Computed values

formula, symmetry, case, measured, method, remark, result
Zr5TaC4, P3m1, under 3 GPa, -, PW91, -, volume per atom 15.1 A^3/atom
LuYOsAu, F-43m, -, -, DFT-PBEsol, doubtful, formation energy from the elements -0.51 eV per atom
HfAlB4, Pmmm, -, -, PET-OMat-S (machine-learned potential), -, volume per atom 9.3 A^3/atom
cubic diamond (C), -, -, "band gap = 5.45 eV (diamond, undoped)", DFT-r2SCAN, -, theoretical E_g 4.36 eV
Ag2SnMn3O8, Cmc21, -, -, DFT-r2SCAN, -, maximum local spin moment 3.800 μB
Sr4SSe3, R-3m, -0.5% uniaxial strain parallel to [11-20], -, DFT-PBE, -, unit cell dimension c 43.33 Å; D_calc 4.242 g/cc; mean NN distance 3.107 Å; minimum first-shell distance around Sr 3.063 Å; longest Sr bond length in the first coordination shell 3.139 Å; average transverse strain 0.129 %
SnSi6C3, Cm, at 6 GPa, -, DFT-PBEsol, -, volume per atom 13.1 A^3/atom
SnPt3, Pm-3m, at the lattice parameters of VPt3, -, DFT-PBEsol, -, minimum optical phonon frequency ω_min at the Γ point (imaginary modes negative) 125.3 cm-1
Ga3AlSb4, Pm, -, -, PBE+D3(BJ), -, ΔE relative to the Cm ordered structure (42% unlike pairs) -0.036 meV/atom
BaCaYBiO6, F-43m, -, -, vdW-DF, doubtful, conduction-band effective mass 0.48 m0
LaAgPb5, P4/mmm, -, -, DFT-PBE, -, density of states N(E) averaged over approximately E_F ± 0.2 eV 0.474 states/eV per atom
CaCNSb, R3m, under 0.5 GPa, -, DFT-PBEsol, -, volume per atom 22.1 A^3/atom
TaNb2VO10, Pm, under 12 GPa, -, DFT-PBEsol, -, theoretical E_g 1.67 eV
Mn6InGeC2, P4/mmm, -, -, MACE-MPA-0 (machine-learned potential), -, volume per atom 12.1 A^3/atom
Cs2Cu2TiSe4, P42/mcm, at 2 GPa, -, DFT-PBEsol, doubtful, direction-averaged hole mass m_h (harmonic mean) 1.199 m0
CuInSSe, I212121, -, "CuInSSe (I-42d): band gap = 1.25 eV (powder, diffuse reflectance)", PBE+D3, -, theoretical E_g 0.00 eV
kutnohorite CaMnC2O6, -, at the lattice parameters of CaMgC2O6, -, B3LYP, -, net magnetization 0.50 Bohr magnetons per atom
Nb3N5, Cmcm, -, -, DFT-PBEsol, -, direction-averaged hole mass m_h (harmonic mean) 0.551 m0
SiGe, Imm2, (100) in-plane biaxial strain of -2.25%, -, PET-OMAD-S (machine-learned potential), -, volume per atom 20.6 A^3/atom
Nb2CrMnP2, Pmn21, +3% shear strain between [100] and [010], -, DFT-PBEsol, -, density of states N(E) averaged over approximately E_F ± 0.4 eV 0.747 states/eV per atom; electron spin polarization in an energy window around E_F -16.22 %; maximum local spin moment 1.545 μB; total energy per atom referenced to zero strain 5.873 meV/atom; shearing stress (τ) 4.782 GPa
wurtzite ZnS, P63mc, (11-20) in-plane biaxial strain of -1.2%, unstrained ZnS (P63mc): volume = 19.81 Å³/atom (diffraction), Stillinger-Weber (force field), -, volume per atom 19.6 A^3/atom
rutile (TiO2), -, -, "static permittivity = 173 (rutile, single crystal, along the principal crystal axis)", DFT-r2SCAN, -, low-frequency dielectric constant 476.0
MoVC2, P-3m1, -, -, SevenNet-0 (machine-learned potential), -, volume per atom 9.8 A^3/atom
W2Sn2S5Te3, P3m1, -, -, rev-vdW-DF2, -, density of states N(E) averaged over approximately E_F ± 0.4 eV 0.268 states/eV per atom